Calculated properties

| Formula | Symmetry | System | Method | Remark | Result | lab value |
|---|---|---|---|---|---|---|
| GeSiB5 | C2/m | (10-2) surface | r²SCAN+rVV10 | - | E_surf 2.42 J/m2 | - |
| NiPd₂O₃ | Cccm | temperature: 300 | Boltzmann equation in the hybrid HSE06 | without scattering by spins | orientation-averaged phonon thermal conductivity at room temperature calculated with the HSE06 hybrid functional 42.5 W/(m·K); lowest directional lattice thermal conductivity at room temperature from the Boltzmann transport equation with HSE06 36.12 W/(m·K); ratio of maximum to minimum directional lattice thermal conductivity at room temperature from the Boltzmann transport equation with HSE06 1.27 | - |
| ZrTi2GeN | Cmcm | spin-orbit: if heavy | r2SCAN meta-GGA | - | phonon-limited resistivity at room temperature along the most conductive direction (r2SCAN, with any spin-orbit correction) 14.29 uOhm cm; ρ_max/ρ_min over directions (r2SCAN, SOC-corrected where applicable) 4.51; phonon contribution to the resistivity at 77 K from Ziman's formula with the r2SCAN functional and any spin-orbit coupling (SOC) correction 2.61 uOhm cm; (1/ρ)(dρ/dT) of the phonon-limited resistivity at room temperature in r2SCAN with any SOC correction 0.405 % per K; τ_Drude (300 K, r2SCAN, SOC-corrected where applicable) 15.9 fs; unscreened free-carrier plasma energy (r2SCAN meta-GGA, any SOC correction included) 3.31 eV | - |
| PrFeO₄ | P2₁/c | - | r²SCANh | 4f levels left out | computed direct gap E_g^dir 1.51 eV | - |
| CuPt-ordered Ga₂AsP | - | - | G0W0 with spin-orbit coupling | - | computed band-gap energy 1.95 eV | Ga2AsP (alloy, F-43m): band gap = 2.0 eV (300 K) |
| Bi5Sb3S12 | R3 | - | r²SCAN+rVV10 | - | mean atomic volume 28.8 Å3/atom | - |
| KNa₈V₃O₃S₉ | P2₁ | temperature: 300 | Boltzmann equation in r²SCAN | - | mean ratio of phonon line width to phonon frequency at room temperature (DFT-BTE, r2SCAN) 7.49 %; proportion of κ_L due to wave-like phonon tunnelling at room temperature (Boltzmann equation, r2SCAN) 40.59 % | - |
| (211) diamond cubic elemental silicon surface | Fd3̄m | - | r2SCAN meta-GGA | - | E_surf 1.66 J/m2 | Si (Fd-3m): surface energy = 1.23 J/m² ({111} implied) |
| (213̄0) WC-type chromium monocarbide surface | - | nonmagnetic calculation | r2SCAN meta-GGA | - | E_surf 3.55 J/m2 | - |
| LiBSe₂ | I4̄2d | temperature: 300 | r²SCAN+rVV10 | - | largest principal value of the r2SCAN BTE lattice thermal conductivity tensor at room temperature 11.24 W/(m·K); average LTC at room temperature excluding isotope scattering, from r2SCAN Boltzmann transport calculations 10.93 W/(m·K); fractional four-phonon contribution to the inverse lifetime of heat-carrying phonons at room temperature from Boltzmann transport theory at the r2SCAN level 7.0 %; phonon mean-free-path at a normalised accumulated thermal conductivity of 0.5 at room temperature (Peierls–Boltzmann equation, r²SCAN) 68.2 nm; r2SCAN phonon thermal conductivity in the a direction at room temperature from Boltzmann transport theory 10.03 W/(m·K); phonon thermal conductivity along b at room temperature from r²SCAN Boltzmann transport calculations 10.03 W/(m·K) | - |
| MgCd₂Sb₆ | I4₁22 | temperature: 600, bands: hse06, carriers: holes, doping: 19 | r²SCAN's bands fitted to HSE06's (with spin-orbit coupling) | - | HSE06 band gap of the underlying bands, including spin–orbit coupling 0.43 eV | - |
| Y₃Cu₈MgO₁₆ | P1 | - | HSE06 hybrid DFT | - | computed band-gap energy 1.69 eV | - |
| Tm₂ZrO₅ | C2/m | - | r²SCAN0 | without LO-TO splitting | ω_max(Γ) 822 cm^-1 | - |
| TlIn₃Te₅ | R32 | - | HSE06 hybrid DFT | - | computed direct gap E_g^dir 1.52 eV; computed fundamental gap including spin–orbit effects 1.33 eV | - |
| Ra₂Ba₄Er₃Pa₃O₁₈ | C2/m | - | r²SCAN+rVV10 | 4f moments left out | magnetic moment 0.00 μ_B/atom | - |
| Ga4Al2Sb5As | P3m1 | - | r²SCAN+rVV10 | - | mean atomic volume 27.6 Å3/atom | - |